Simulation summary

- InCs3Sb2 [Ibam], temperature: 300: Boltzmann equation in PET-OMAD, on a structure that the potential relaxed and DFT didn't isotropic average of the lattice thermal conductivity κl at 300 K from MLP-based BTE calculations 0.34 W/(m K), maximum directional lattice thermal conductivity κ_lat at T = 300 K (BTE with MLIP force constants) 0.42 W/(m K), lattice thermal conductivity along the least conductive direction at 300 K (BTE, machine-learned potential) 0.23 W/(m K), lattice thermal conductivity anisotropy ratio κ_max/κ_min at 300 K (BTE, machine-learned potential) 1.80, average lattice thermal conductivity without isotope scattering at 300 K from the Boltzmann transport equation with a machine-learned interatomic potential 0.34 W/(m K), mean frequency-normalised phonon linewidth at 300 K from MLIP-based Boltzmann transport 4.8 %
- KCrMoS4 [Pm]: r2SCAN+rVV10 ΔEf -1.01 eV per atom
- ZnNiC4N4 [I-4m2]: r2SCAN static relative permittivity 3.7
- ZnCdSr2O4 [Cm]: r2SCAN ΔE vs. competing phases 20 meV per atom
- In3Li [I4/mmm]: r2SCAN crystal density 6.34 g/cc, cohesive energy (E_coh) 2.39 eV per atom, DOS(EF) 0.33 per eV per atom
- LaYO2I2 [P4mm], anion: I: r2SCAN+D4 ΔE_rxn for hydrolytic decomposition yielding HI 0.27 eV per H₂O
- Ca3Sb2I6 [R-3m]: r2SCAN, averaged at 300 K ⟨mh*⟩ 2.61 m_e
- CdPtPd2 [P4/mmm]: r2SCAN electron velocity at the Fermi level 5.14 10⁵ m/s
- Pd4Mg2GeSi [P4/mmm]: r2SCAN, for the best-conducting or the mean polarisation lowest plasmon energy ħω_p (highest-conductivity or averaged polarization) 17.11 eV
- CrO(OH) [R3m]: r2SCAN+rVV10 largest local moment 2.38 Bohr magnetons, spontaneous magnetization 0.00 T, E(lowest non-FM order) − E(FM) -15 meV per magnetic atom
- In2Mg3N4 [C2]: r2SCAN average electron effective mass 0.16 m_e
- BiPbO2Cl [P4/mmm]: r2SCAN calculated E_gap 1.57 eV; vs experimental value: BiPbO2Cl (alloy, I4/mmm): band gap = 2.55 eV (optical absorption edge)
- Ca3Sr2Ge3 [I4cm]: r2SCAN crystal density 3.60 g/cc, ΔE vs. competing phases 30 meV per atom, cohesive energy (E_coh) 3.39 eV per atom, DOS(EF) 0.13 per eV per atom
- Nb3ZnAgO9 [Cc]: r2SCAN ΔEf -2.40 eV per atom
- Bi3Ba2 [Immm]: r2SCAN+rVV10, for the best-conducting or the mean polarisation lowest plasmon energy ħω_p (highest-conductivity or averaged polarization) 9.67 eV
- TiRuTe [F-43m]: r2SCAN ΔEf -0.69 eV per atom
- EuNaCl4 [P-1]: r2SCAN+rVV10 (remark: the magnetic order is undecided) largest local moment 6.16 Bohr magnetons, spontaneous magnetization 0.46 T, E(lowest non-FM order) − E(FM) 0.0 meV per magnetic atom
- Be3Au2 [I4/mmm]: r2SCAN crystal density 11.25 g/cc, cohesive energy (E_coh) 3.69 eV per atom, DOS(EF) 0.181 per eV per atom
- Pb2K2O3 [R32]: r2SCAN (remark: without LO-TO splitting) highest optical phonon frequency at Γ 616 1/cm
- HfCuKS3 [Cmcm], gap: HSE06, wavelength: 589, thickness: 500: r2SCAN calculated Kane energy parameter of the lowest vertical band-to-band transition 0.12 eV
- ScOBr [Pmmn]: r2SCAN+D4 smallest principal effective mass of holes 0.71 m_e, vertical energy spacing from the valence band edge to the next band below 0.09 eV, conduction-band effective mass ratio in the layer plane (heaviest to lightest direction) 2.8, minimum in-plane me* 0.80 m_e
- NbHSe2 [R3m]: r2SCAN+rVV10 atomic volume 17.0 Å3/atom
- AlGaLi2Si2 [P-4m2]: HSE06 calculated smallest valence-to-conduction band separation at the same k-point 0.62 eV, crystal density 2.71 g/cc, ΔE vs. competing phases 8 meV per atom
- Mo3InSe3 [P6_3/m]: r2SCAN ΔEf -0.52 eV per atom
- GeSb2I2 [R-3m], temperature: 300, bands: hse06, carriers: holes, doping: 19: r2SCAN's bands fitted to HSE06's (with spin-orbit coupling) SOC-included HSE06 gap of the input bands 1.04 eV
- alpha-Rh2O3: r2SCAN bulk modulus K 251 GPa
- ScCuS2 [P3m1]: r2SCAN static relative permittivity 18.1
- CuLiGeS3 [Cmc2_1]: r2SCAN atomic volume 19.3 Å3/atom
- GaSbO4 [P2_1/c]: HSE06 net magnetic moment μ 0.00 μB/atom
- TiP2S6 [Fdd2]: a learned potential, quasi-harmonic to first order, on a structure that the potential relaxed and DFT didn't orientationally averaged coefficient of linear thermal expansion α at 300 K from a machine-learned interatomic potential 9.9 ppm/K, MLIP-predicted mean CLTE, 300 K to 1000 K 10.6 ppm/K, Grüneisen parameter γ at 300 K (MLIP) 0.31, MLIP-predicted isochoric thermal pressure coefficient at 300 K 0.45 MPa/K, αa(300 K) from a machine-learned interatomic potential 16.4 ppm/K, b-axis CTE at 300 K (ML potential) 8.4 ppm/K
- MgHoSiH [P4/nmm]: r2SCAN ΔEf -0.57 eV per atom
- MnOs [P4/mmm]: PBEsol net magnetic moment μ 0.00 μB/atom